Calculated properties

At the r2SCAN level, BaCuAs2O7 (P21/c, No. 14) shows a calculated band gap of 1.9 eV.

According to r2SCAN+rVV10, the (0001) facet of GaSn6Te8 (R-3, No. 148) has a surface energy γ of 0.2 J/m².

At the r2SCAN+rVV10 level, quaternary Heusler MnCoNiSn (F-43m, No. 216) shows a highest magnetic moment on any atom of 3.77 Bohr magnetons, a saturation magnetisation μ_0M_s of 1.28 T, a magnitude of the spin polarization at the Fermi level of 31 % and a magnetic energy difference ΔE = E_other − EFM (lowest-energy other order) of 103 meV per magnetic atom. In experiments on it, the saturation moment per atom is 1.2 μB (5 K, magnetisation isotherm to 50 kOe).

At the r2SCAN level, YWN3 (C2/c) shows a density ρ of 6.90 g/cc, a formation energy with respect to competing phases of 14 meV per atom and an atomisation energy per atom of 6.50 eV atom⁻¹.

At the r2SCAN+rVV10 level, PtSi3P2 (P1, No. 1) shows a ΔHf of -0.5 eV atom⁻¹.

According to r2SCAN+U+rVV10, NiTc3O8 (R-3m, No. 166) has a calculated band gap of 0.0 eV.

According to BEEF-vdW, on RPBE's structures, the (0 0 1) facet of Li2BaIn (Pmmn, No. 59) has a COOH adsorption energy (BEEF-vdW) of -1.63 eV, a BEEF-vdW adsorption energy difference (COOH minus HCOO) of 1.68 eV and a HCOO adsorption energy (BEEF-vdW) of -3.32 eV.

According to r2SCAN, FeRh5Ga4 (R-3m, No. 166) (remark: 87% if the elements aren't told apart) has a percentage of total facet area from the dominant form in the equilibrium morphology of 45 %.

At the r2SCAN level, Hf5FeSb2 (I4/mcm, No. 140) shows a ΔHf of -0.4 eV atom⁻¹.

According to r2SCAN, V2Cu3Sb4 (P63/mmc, No. 194) has a highest magnetic moment on any atom of 1.38 Bohr magnetons, a saturation magnetisation μ_0M_s of 0.00 T, a magnitude of the spin polarization at the Fermi level of 0.00 % and a magnetic energy difference ΔE = E_other − EFM (lowest-energy other order) of -56 meV per magnetic atom.

According to HSE06, as a correction to r2SCAN+rVV10, the (01-12) facet of hexagonal elpasolite Cs2NaCrF6 has an IP_HSE06 of 6.05 eV and an E_vac − E_CBM (HSE06, most stable face) of 0.14 eV.

According to RPBE, the (1 3 0) facet of Nb4AlC2 (Cmcm, No. 63) has a hydrogen adsorption energy calculated with the RPBE functional of -1.15 eV, a ΔE_OH* (RPBE) of -1.588 eV and a RPBE adsorption energy difference ΔE_H − ΔE_OH of 0.44 eV.

According to RPBE, Ir3Se8 (R-3, No. 148) (remark: −2.99 eV on another face) has a DFT-RPBE adsorption energy of OH relative to that of OOH of -3.225 eV.

According to r2SCAN, ScNiB2 (Pnma) has a density ρ of 5.05 g/cc, a formation energy with respect to competing phases of 34 meV per atom, an atomisation energy per atom of 5.95 eV atom⁻¹ and a total DOS at the Fermi energy of 0.35 per eV per atom.

At the r2SCAN+rVV10 level, In31TcTe16S32 (P1, No. 1) shows a magnetic moment of 0.0 μ_B/atom.

According to the study of a defect in HSE06 (with r2SCAN's lattice and size correction), the point defect Re(Lu) in Lu3Ga5O12 garnet has a HSE06 donor charge transition level below the conduction band minimum of 1.59 eV and a HSE06 energy separation between the deepest defect level and the nearest band edge of 2.50 eV.

At the r2SCAN+rVV10 level, α-MoO3 (Pnma) shows a shear modulus G of 49 GPa and an elastic modulus (E) of 116 GPa.

According to r2SCAN, a dilute W solute in Nb2C (Pnma) has a solution energy of W of 0.26 eV, an enthalpy of solution of W at saturation of 0.26 eV and a change in supercell volume due to one W atom of -3.0 Å3.

According to HSE06, zircon ScVO4 has a cell volume per atom of 12 Å^3/atom. In experiments on it, the volume is 11.79 Å³/atom (296 K, diffraction).

According to r2SCAN+rVV10, the (101) surface of Ag2CdGeTe2Se2 (C2) has a surface energy γ of 0.4 J/m².

According to r2SCAN, monoclinic AlNbO4 (metal: Li, role: cathode) has a mean Li half-cell voltage on discharge to 1.5 V of 1.88 V, a capacity for lithium uptake on discharge to 1.5 V of 292 mAh/g and a volume change on Li uptake down to 1.5 V of -1 %.

At the the study of adsorption in HSE06 (starting from r2SCAN's structures) level, the (001) surface of Ba2VO4 (P21/c) shows an E_ads of OH (HSE06) of -1.18 eV.

At the r2SCAN level, SmHf2N3 (I4/mmm, No. 139) (remark: 4f moments left out) shows a magnetic moment of 0.0 μ_B/atom.

According to r2SCAN+rVV10, Sr2Cu2HfSe5 (C2/m) has a cell volume per atom of 23 Å^3/atom.

According to r2SCANh, PbMg4Ti5O16 (Cm) has a calculated minimum vertical gap between the valence and conduction bands of 3.48 eV, a calculated fundamental gap including spin–orbit effects of 3.38 eV, a density ρ of 4.56 g/cc and a formation energy with respect to competing phases of 92 meV per atom.

At the r2SCAN+rVV10 level, Li6MgGa2 (R-3m, No. 166) shows a shear modulus G of 24 GPa and an elastic modulus (E) of 57 GPa.

At the HSE06+D3 level, CuTiPS5 (P-1, No. 2) shows a calculated minimum vertical gap between the valence and conduction bands of 1.48 eV, a density ρ of 3.20 g/cc and a formation energy with respect to competing phases of 0 meV per atom.

According to r2SCAN, CoP3 (Im-3) has a density ρ of 4.44 g/cc, a formation energy with respect to competing phases of -122 meV per atom, an atomisation energy per atom of 4.23 eV atom⁻¹ and a total DOS at the Fermi energy of 0.01 per eV per atom. Experimentally, it has a density of 4.407 g/cm³ (x-ray).

At the r2SCAN+rVV10 level, iridarsenite (IrAs2) (P21/c, No. 14) shows a density ρ of 10.83 g/cc, a formation energy with respect to competing phases of -126 meV per atom and an atomisation energy per atom of 5.12 eV atom⁻¹. Experiment gives it a density of 10.83 g/cm³ (arsenopyrite, 298 K).

According to the study of adsorption in BEEF-vdW (on RPBE's structures), the (0 0 1) facet of Y2Ni5Cu5 (Pmmm, No. 47) has a BEEF-vdW uncertainty in the adsorption energy of OH of 0.32 eV, a BEEF-vdW ensemble uncertainty in the Cl adsorption energy of 0.22 eV and a σ_BEEF-vdW(ΔE_ads(Cl) − ΔE_ads(OH)) of 0.13 eV.

At the evGW0 from r2SCAN level, MgZn2Se3 (Imm2, No. 44) shows a smallest direct gap from eigenvalue self-consistent GW0 of 3.49 eV.

At the r2SCAN+rVV10 level, the (1 1 0) facet of wurtzite-stannite Cu2HgSiS4 shows a surface energy γ of 0.4 J/m².